SrMg₂InGe (#107)
functional: optB88-vdW
density of states N(E) averaged over approximately EF ± 0.2 eV: 0.256 states/eV per atom

BaSi2 (C2/m)
functional: hybrid DFT (HSE06)
density of states N(E) averaged over approximately EF ± 0.2 eV: 0.288 states/eV per atom

ZrTiZn (#123)
functional: optB86b-vdW
density of states N(E) averaged over approximately EF ± 0.2 eV: 1.110 states/eV per atom

Nb2ZnCl6 (C2/m), on the lattice of Nb2CdCl6
functional: HSE06+D3(BJ)
density of states N(E) averaged over approximately EF ± 0.2 eV: 0.227 states/eV per atom

CrS (P63/mmc)
functional: DFT (r2SCAN)
remark: not the ground state
density of states N(E) averaged over approximately EF ± 0.2 eV: 0.423 states/eV per atom
mean magnitude of the group velocity on the Fermi surface: 2.825 10⁵ m/s
spin polarization ratio near the Fermi energy: 75.78 %
largest single-site spin moment (m_max): 3.728 μ_B
measured: CrS (C2/c): ordered moment 3.4 μB (for Cr, 77 K)

SnTiGe₂Te₂ (#99), uniaxial [001] strain of +2.4%
functional: WC
density of states N(E) averaged over approximately EF ± 0.2 eV: 0.449 states/eV per atom

VPd₂Pt (#123)
functional: r2SCAN+SOC
density of states N(E) averaged over approximately EF ± 0.2 eV: 0.859 states/eV per atom
largest single-site spin moment (m_max): 1.654 μ_B
maximum on-site orbital magnetic moment (absolute value): 0.071 μ_B

Mg2Y3Hf (P4/mmm)
functional: r2SCAN+rVV10
density of states N(E) averaged over approximately EF ± 0.2 eV: 0.793 states/eV per atom

SnSb (#160), lattice fixed to that of BiSb
functional: TM
density of states N(E) averaged over approximately EF ± 0.2 eV: 0.515 states/eV per atom
mean magnitude of the group velocity on the Fermi surface: 10.86 10⁵ m/s

MoSi2-type Ti₂Pd (#139), under biaxial strain of +1.5% in the (110) plane, other dimensions fixed
functional: r2SCAN+rVV10
density of states N(E) averaged over approximately EF ± 0.2 eV: 0.610 states/eV per atom
mean magnitude of the group velocity on the Fermi surface: 4.314 10⁵ m/s

B2 YIn (Pm-3m)
functional: hybrid DFT (HSE06)
density of states N(E) averaged over approximately EF ± 0.2 eV: 0.424 states/eV per atom
mean magnitude of the group velocity on the Fermi surface: 5.687 10⁵ m/s

Ge₃Si₂C (#119), pressure: 10 GPa
functional: DFT (LDA)
density of states N(E) averaged over approximately EF ± 0.2 eV: 0.052 states/eV per atom

VSeTe (P3m1)
functional: hybrid DFT (HSE06)
density of states N(E) averaged over approximately EF ± 0.2 eV: 0.374 states/eV per atom
spin polarization ratio near the Fermi energy: 54.01 %
largest single-site spin moment (m_max): 1.763 μ_B

NbTaWMo (#47)
functional: DFT (PBEsol)
density of states N(E) averaged over approximately EF ± 0.2 eV: 0.618 states/eV per atom
mean magnitude of the group velocity on the Fermi surface: 7.479 10⁵ m/s
isotropic shear modulus μ (Hill approximation): 85.04 GPa
Hill Young's modulus EH: 229.0 GPa
free-carrier plasma energy averaged over all directions: 8.107 eV
directionally averaged resistivity–mean free path product: 6.781 10⁻¹⁶ Ω m²
measured: NbTaWMo (alloy, Im-3m): Young's modulus 220 GPa (296 K, static compression test)

La₂GaAl₂Ge (#187), under biaxial strain of +1% in the (0001) plane, other dimensions fixed
functional: DFT (r2SCAN)
density of states N(E) averaged over approximately EF ± 0.2 eV: 0.408 states/eV per atom
E_strained − E_unstrained: 3.004 meV per atom
average in-plane stress (σxx + σyy)/2 (tensile > 0): 1.966 GPa

CMo₂ (#164), under biaxial strain of -0.75% in the (101̄0) plane
functional: DFT (r2SCAN)
density of states N(E) averaged over approximately EF ± 0.2 eV: 0.457 states/eV per atom
mean magnitude of the group velocity on the Fermi surface: 6.597 10⁵ m/s
E_strained − E_unstrained: 2.451 meV per atom
average in-plane stress (σxx + σyy)/2 (tensile > 0): -4.342 GPa

V₂ZnN (#166), lattice fixed to that of Ti₂ZnN
functional: DFT (r2SCAN)
density of states N(E) averaged over approximately EF ± 0.2 eV: 0.644 states/eV per atom
mean magnitude of the group velocity on the Fermi surface: 2.955 10⁵ m/s
free-carrier plasma energy averaged over all directions: 3.759 eV
basal-plane Drude plasma energy ħω_p: 3.517 eV
c-axis Drude plasma frequency: 4.200 eV
directionally averaged resistivity–mean free path product: 12.12 10⁻¹⁶ Ω m²

Ba₂SrSc (#216)
functional: LAK
density of states N(E) averaged over approximately EF ± 0.2 eV: 1.485 states/eV per atom
mean magnitude of the group velocity on the Fermi surface: 2.133 10⁵ m/s

IrRh2Zn (I-4m2)
functional: DFT (PBEsol)
density of states N(E) averaged over approximately EF ± 0.2 eV: 0.681 states/eV per atom
mean magnitude of the group velocity on the Fermi surface: 3.736 10⁵ m/s
isotropic shear modulus μ (Hill approximation): 115.4 GPa
Hill Young's modulus EH: 302.5 GPa
C11: 374.9 GPa
C12: 216.1 GPa

Zr₂PdSi₂ (#71)
functional: mBEEF
density of states N(E) averaged over approximately EF ± 0.2 eV: 0.570 states/eV per atom

B₃GaP₄ (#156)
functional: DFT (r2SCAN)
density of states N(E) averaged over approximately EF ± 0.2 eV: 0.057 states/eV per atom

IrO₂ (#136), uniaxial [001] strain of +1.5%
functional: DFT (r2SCAN)
density of states N(E) averaged over approximately EF ± 0.2 eV: 0.474 states/eV per atom
free-carrier plasma energy averaged over all directions: 3.886 eV
basal-plane Drude plasma energy ħω_p: 4.183 eV
c-axis Drude plasma frequency: 3.211 eV
directionally averaged resistivity–mean free path product: 12.04 10⁻¹⁶ Ω m²
(ρλ)_ab: 10.82 10⁻¹⁶ Ω m²

LaY₄ (#87)
functional: rVV10
density of states N(E) averaged over approximately EF ± 0.2 eV: 1.698 states/eV per atom

Mo2GaC (P-6m2)
functional: hybrid DFT (HSE06)
density of states N(E) averaged over approximately EF ± 0.2 eV: 0.385 states/eV per atom
mean magnitude of the group velocity on the Fermi surface: 5.209 10⁵ m/s